DFT results

When LaBi (Fm-3m) (on the lattice of LaSb) is calculated with DFT (PBEsol), the D(E) averaged from about 0.2 eV below to about 0.2 eV above E_F is 0.163 states/eV per atom, the average electron speed at the Fermi level is 5.492 10⁵ m/s, the Voigt–Reuss–Hill shear modulus is 30.68 GPa, the VRH-averaged elastic modulus E is 79.48 GPa, the stiffness matrix element C11 is 164.4 GPa and the stiffness matrix element C12 is 14.80 GPa.
We ran DFT (PBEsol) on W₂CuPt (#25) and found that its D(E) averaged from about 0.2 eV below to about 0.2 eV above E_F is 0.522 states/eV per atom and its average electron speed at the Fermi level is 4.037 10⁵ m/s.
We ran hybrid DFT (HSE06) on PbMgSeTe (#160) and found that its calculated band gap is 0.89 eV.
We ran DFT (r2SCAN) on TiMo3S4Se4 (Pmm2) (remark: doubtful: the average over energy may be far from the value at the Fermi level itself, and can even change the other way) and found that its D(E) averaged from about 0.4 eV below to about 0.4 eV above E_F is 0.292 states/eV per atom.
When Ni₅Co₄Pd (#83) is calculated with MACE-MPA-0 (machine-learned potential), the formation energy per atom is 0.10 eV/atom.
We ran r²SCAN+D3(BJ)-ATM on WMo3N4 (P2/m) (-1.2% biaxial strain in the (010) plane) and found that its D(E) averaged from about 0.2 eV below to about 0.2 eV above E_F is 0.416 states/eV per atom.
When HfZrNb₂N₄ (#47) is calculated with DFT (PBE), the D(E) averaged from about 0.2 eV below to about 0.2 eV above E_F is 0.458 states/eV per atom.
We ran DFT (PBE) on ordered W₀.₅Mo₀.₅O₃ (#123) (pressure: 5 GPa) (remark: doubtful) and found that its D(E) averaged from about 0.2 eV below to about 0.2 eV above E_F is 0.078 states/eV per atom.
When Lu2GaAlO6 (R3) is calculated with MACE-MPA-0 (machine-learned potential), the min. optical phonon freq. at Γ (imag. as negative) is 125.1 cm⁻¹.
We ran DFT (r2SCAN) on Li₂Sn₅ (#127) and found that its formation energy per atom is -0.17 eV/atom.
When ScPbPBr₂ (#187) is calculated with GW (G₀W₀@PBE), the calculated band gap is 1.60 eV.
When YScGaN₃ (#156) is calculated with PET-MAD-S 1.6 (machine-learned potential), the volume is 11.7 Å³/atom.
When NiMoP₂ (#194) ([0001] axis strained uniaxially by +1.2%) is calculated with MACE-MPA-0 (machine-learned potential), the min. optical phonon freq. at Γ (imag. as negative) is 90.55 cm⁻¹.
When Cu₂InGaO₄ (#164) is calculated with RPBE, the stiffness matrix element C33 is 311.5 GPa, the stiffness matrix element C44 is 13.84 GPa, the isotropic Poisson ratio (VRH) is 0.368, the polycrystalline longitudinal sound velocity is 5.153 km s⁻¹, the v_t (polycrystal) is 2.357 km s⁻¹ and the θ_D^el is 332.9 K.
We ran revPBE on TaSi₂CGe₂ (#156) and found that its formation energy per atom is 0.28 eV/atom.
We ran MACE-MPA-0 (machine-learned potential) on V₄MoN₅ (#166) and found that its min. optical phonon freq. at Γ (imag. as negative) is -90.90 cm⁻¹.
When BaSrTi₂O₆ (#99) is calculated with hybrid DFT (HSE06), the calculated band gap is 3.25 eV. When Ba0.5Sr0.5TiO3 (alloy, Pm-3m) is measured, the optical gap is 3.96 eV (film).
When ordered In₁.₅Al₀.₅O₃ (#146) (biaxially strained by +2.4% in the (101̄0) plane) is calculated with MACE-MPA-0 (machine-learned potential), the volume is 12.2 Å³/atom.
We ran HSE03 on cubic diamond (C) and found that its calculated band gap is 5.04 eV. As measured, it has a band gap of 5.4 eV (diamond, 300 K).
When Ir₂Cu (#140) (biaxially strained by -1% in the (001) plane) is calculated with DFT (PBE), the D(E) averaged from about 0.2 eV below to about 0.2 eV above E_F is 1.463 states/eV per atom.
When a 2D form of ordered Mo₀.₂₅W₀.₇₅Se₂ (biaxial in-plane strain ε = +3%) is calculated with DFT-LDA, the calculated band gap is 1.36 eV.
We ran PET-OMAD-S (machine-learned potential) on Hf₂NbTa₂C₅ (#44) (remark: without LO-TO splitting) and found that its highest Γ-point phonon frequency is 649 cm⁻¹.
We ran DFT (PBE) on hexagonal YAlO₃ (#194) (biaxially strained by +3% in the (112̄0) plane) and found that its out-of-plane strain normal to (112̄0) is -2.703 %.
We ran PBE+D3(BJ) on 1T-TiSe2 (P-3m1) (-1% biaxial strain in the (0001) plane) and found that its volume is 20.2 Å³/atom. When unstrained TiSe2 (P-3m1) is measured, the volume is 21.60 Å³/atom (diffraction).
When Fe₂CoNi₅ (#47) is calculated with SevenNet-0 (machine-learned potential), the B_0 is 168 GPa.
When Na₃Cr₃GeO₈ (#10) is calculated with PET-OMat-S (machine-learned potential), the volume is 11.4 Å³/atom.
We ran LAK on Ba₃HfO₅ (#140) (remark: doubtful: it includes the strain energy of another functional's geometry) and found that its formation energy per atom is -3.18 eV/atom.
We ran PW91 on LiCuCl₂ (#166) (pressure: 12 GPa) and found that its orientationally averaged effective hole mass (harmonic average) is 1.328 m_e.
When KLiAu₂S₂ (#38) (biaxially strained by +1.6% in the (001) plane) is calculated with PBE+D3(BJ), the volume is 23.9 Å³/atom.
We ran PET-OMat-S (machine-learned potential) on Ti₃VSi₄ (#47) and found that its Voigt–Reuss–Hill shear modulus is 48.75 GPa and its VRH-averaged elastic modulus E is 131.0 GPa.
We ran DFT (PBEsol) on Hg₄SSe₂Te (#156) and found that its stiffness matrix element C44 is 11.00 GPa, its isotropic Poisson ratio (VRH) is 0.378, its polycrystalline longitudinal sound velocity is 2.906 km s⁻¹, its v_t (polycrystal) is 1.288 km s⁻¹ and its θ_D^el is 139.2 K.
When TaNb3O8 (Pmmm) is calculated with DFT-LDA, the D(E) averaged from about 0.4 eV below to about 0.4 eV above E_F is 0.467 states/eV per atom.